Computed values

crystal & symmetry & case & observed & theory & remark & result \\
\hline
elpasolite Cl6Cs2FeNa & - & neutral Cs self-interstitial (Cs_i), supercell of 30 atoms & undoped Cl6Cs2FeNa (Fm-3m): band gap 2.07 eV & DD-r2SCANH & doubtful & calculated max. energy gap near EF 1.354 eV \\
tetragonal ordered CaSe0.5Te0.5 & P4/mmm, no. 123 & As substituting for Se (As_Se), 10% As-doped & - & RS-DDH & - & calculated max. energy gap near EF 1.387 eV; calculated energy gap between occupied and unoccupied states 1.109 eV; total spin magnetic moment of the cell 1 μB \\
triclinic In2Rb4S5 & P-1, no. 2 & - & - & DFT-HSE06 & - & calculated max. energy gap near EF 3.147 eV; calculated energy gap between occupied and unoccupied states 3.147 eV \\
orthorhombic CuO3Si & Pmma, no. 51 & P substituting for Si (P_Si), 12.5% P-doped & undoped CuO3Si (dehydrated dioptase, R-3): band gap 3.52 eV (powder, 300 K, UV-VIS reflectance) & MVS & not the ground state & calculated max. energy gap near EF 1.958 eV; calculated energy gap between occupied and unoccupied states 0.000 eV \\
monoclinic As2Zn & - & - & band gap 0.92 eV & B3LYP & - & calculated max. energy gap near EF 1.362 eV; calculated energy gap between occupied and unoccupied states 1.362 eV \\
orthorhombic Al3As5Ga3P & Pmm2, no. 25 & neutral vacant Ga site (Va_Ga) (next to 3 As and 1 P), supercell of 24 atoms & - & DFT-PBEsol & - & calculated max. energy gap near EF 0.760 eV; calculated energy gap between occupied and unoccupied states 0.000 eV \\
monoclinic GeN2Sr & P21/c, no. 14 & neutral vacant Sr site (Va_Sr), supercell of 32 atoms & - & ωB97X & doubtful & calculated max. energy gap near EF 6.473 eV \\
Bi2WO6 & P42/mnm & neutral H interstitial, 36-atom cell & - & DFT-r2SCAN & - & calculated max. energy gap near EF 1.666 eV; calculated energy gap between occupied and unoccupied states 1.666 eV \\
monoclinic Cd2MgSe6Zn3 & Cm, no. 8 & - & - & MS1 & - & calculated max. energy gap near EF 1.558 eV; calculated energy gap between occupied and unoccupied states 1.558 eV \\
CdZnGeO4 & Cmcm & neutral Zn vacancy, 28-atom cell & - & DFT-HSE06 & - & calculated max. energy gap near EF 1.208 eV; calculated energy gap between occupied and unoccupied states 1.199 eV; total spin magnetic moment of the cell 2 μB; largest local magnetic moment (spin contribution) 0.790 μB \\
orthorhombic LiMnO4P & Cmcm, no. 63 & neutral vacant O site (Va_O) (3-fold site), supercell of 28 atoms & - & DD-r2SCANH & not the ground state & calculated max. energy gap near EF 6.125 eV; calculated energy gap between occupied and unoccupied states 6.125 eV; total spin magnetic moment of the cell 20 μB; largest local magnetic moment (spin contribution) 4.645 μB \\
Sr2AgO2Br & R-3m & Pb substituting for Ag, 1 in 4 & - & DFT-PBEsol & doubtful: the moment doesn't fit the electron count, so bands are partly filled on this k-mesh & calculated max. energy gap near EF 1.392 eV; calculated energy gap between occupied and unoccupied states 0.000 eV \\